Computed values

In the lab, unstrained GeBi2Te4 (R-3m) shows a band gap of 0.2 eV.
Q: What does HSE06 give for GeBi2Te4 (space group R-3m) (-3.6% uniaxial strain along [1-100])?
A: The calculated band-gap energy is 0.8 eV.

Q: What does PBEsol give for Sc3AlO (space group Pm-3m)?
A: The electronic DOS in a window of about ±0.4 eV centered on the Fermi energy is 0.640 states/eV per atom.

Q: What does MACE-MPA-0 (machine-learned potential) give for Ni4AuPdRh2Ge4 (space group I4mm)?
A: The formation energy per atom is -0.3 eV atom⁻¹.

Q: What does HSE12s give for ZnCd5SSe5 (space group R3) (-0.5% (0001) biaxial strain)?
A: The calculated band-gap energy is 1.9 eV.

Task: estimate the PBEsol+D3(BJ) result for BiAgLi2Br6 (space group R3) (+1% (0001) biaxial strain).
Answer: calculated band-gap energy 2.4 eV

Task: estimate the LDA result for Ag2Al2STeSe2 (space group C2) (remark: doubtful: it includes the strain energy of another functional's geometry).
Answer: formation energy per atom -0.5 eV atom⁻¹

Task: estimate the HSE06+D3(BJ) result for Y3BiSe6 (space group Pm) (remark: doubtful).
Answer: directional harmonic mean hole mass ⟨1/mh*⟩⁻¹ 0.867 m_e

Q: What does PBEsol give for ZrFeRhGa (space group F-43m) (at 3 GPa)?
A: The electronic DOS in a window of about ±0.2 eV centered on the Fermi energy is 0.152 states/eV per atom and the average vF is 2.931 10⁵ m/s.

Task: estimate the PBEsol result for In2Ga2Al3As7 (space group R3m).
Answer: formation energy per atom -0.3 eV atom⁻¹

Task: estimate the r2SCAN+D3(BJ)-ATM result for Au2IrIn3 (space group P4/mmm).
Answer: electronic DOS in a window of about ±0.2 eV centered on the Fermi energy 0.340 states/eV per atom

Task: estimate the PBEsol result for YCa2S3 (space group P-3m1) (remark: without LO-TO splitting).
Answer: maximum zone-center phonon frequency (no LO-TO splitting) 307 cm-1

Q: What does MACE-MPA-0 (machine-learned potential) give for SrCaLa2Au (space group P4/mmm)?
A: The incompressibility is 26 GPa.

Q: What does PET-OMAD-S (machine-learned potential) give for Ga6PtRhLa2 (space group Amm2)?
A: The isotropic shear modulus μ (Hill approximation) is 26.42 GPa, the isotropic Young's modulus in the Voigt–Reuss–Hill (VRH) scheme is 72.12 GPa, the Γ-point frequency of the computational cell's topmost phonon branch is 250.3 cm-1, the mixing enthalpy with respect to I4mm LaPtGa3 and I4mm LaRhGa3 is -1.954 meV atom⁻¹, the Poisson's ratio (Hill) is 0.365 and the polycrystalline longitudinal sound velocity is 3.818 km s⁻¹.

Q: What does PBEsol give for AgGa2AsSe2 (space group I-4m2) (remark: without LO-TO splitting)?
A: The maximum zone-center phonon frequency (no LO-TO splitting) is 266 cm-1.

Q: What does r²SCAN give for Ni2V3Nb (space group Fmm2) (using the Ta3NbNi2 cell parameters)?
A: The mean nearest-neighbour distance is 2.558 Å and the mean bond length between the V site and its 15 nearest neighbours is 2.983 Å.

Task: estimate the HSE06 result for cubic MgO2 (-1.5% (001) biaxial strain) (remark: without LO-TO splitting).
Answer: maximum zone-center phonon frequency (no LO-TO splitting) 993 cm-1

Task: estimate the MS0 result for Ga4GeSb2Te (space group I-42m).
Answer: formation energy per atom -0.1 eV atom⁻¹

Task: estimate the PBEsol result for In4AlAs3Sb2 (space group R3m) (-1.5% biaxial strain in the (0001) plane) (remark: without LO-TO splitting).
Answer: maximum zone-center phonon frequency (no LO-TO splitting) 309 cm-1

Experiment gives GeTe2 (amorphous) an optical gap of 0.85 eV (film, as-deposited by vacuum evaporation, Tauc plot).
Q: What does HSE06+D3(BJ) give for GeTe2 (space group P2_1/c) (P = 6 GPa)?
A: The calculated band-gap energy is 0.0 eV.

Experiment gives HgTe (zincblende, F-43m) a band gap of 0.0 eV (298 K, zero-gap, direct).
Task: estimate the TASK result for cinnabar HgTe.
Answer: calculated Eg^dir 1.523 eV

Q: What does TM give for LiNaCs2Se2 (space group P-4m2)?
A: The average volume per atom is 31 Å^3/atom.

Q: What does PET-MAD-S 1.6 (machine-learned potential) give for IrPdCuGa (space group F-43m) (remark: without LO-TO splitting)?
A: The maximum zone-center phonon frequency (no LO-TO splitting) is 219 cm-1.

Q: What does HSE06 give for CaBaF4 (space group I4_1/amd) (remark: without LO-TO splitting)?
A: The maximum zone-center phonon frequency (no LO-TO splitting) is 355 cm-1.

Task: estimate the r²SCAN result for Hg2MgSe2Te (space group Cm).
Answer: mean bond length between the Hg site and its 4 nearest neighbours 2.739 Å

Q: What does sX-LDA give for Be2Cd2S3Se (space group R3m) (uniaxial strain ε = -1.5% along [1-100])?
A: The calculated Eg^dir is 2.143 eV.

Task: estimate the r²SCAN result for CdHg5S4Te2 (space group P3m1).
Answer: lowest zone-center optical phonon frequency (negative if imaginary) 12.96 cm-1

Q: What does PBEsol give for Al3B3As4Sb2 (space group P3m1)?
A: The average volume per atom is 20 Å^3/atom.

Task: estimate the MGGAC result for In2SeS (space group P2/m).
Answer: electron band mass 0.42 m_e

Task: estimate the LDA result for Zn3Al3Sb2AsSe3 (space group Cm).
Answer: electron band mass 0.10 m_e

Q: What does r2SCANh give for AgNO3 (space group R-3c)?
A: The calculated Eg^dir is 3.071 eV.

Q: What does HSE06 give for TiSi (space group Cmcm)?
A: The electronic DOS in a window of about ±0.2 eV centered on the Fermi energy is 0.261 states/eV per atom and the average vF is 3.797 10⁵ m/s.

In the lab, InLaO3 (Pnma) shows a volume of 13.97 Å³/atom (295 K, diffraction).
Q: What does r2SCAN+D3(BJ) give for InLaO3 (space group R-3c)?
A: The average volume per atom is 14 Å^3/atom.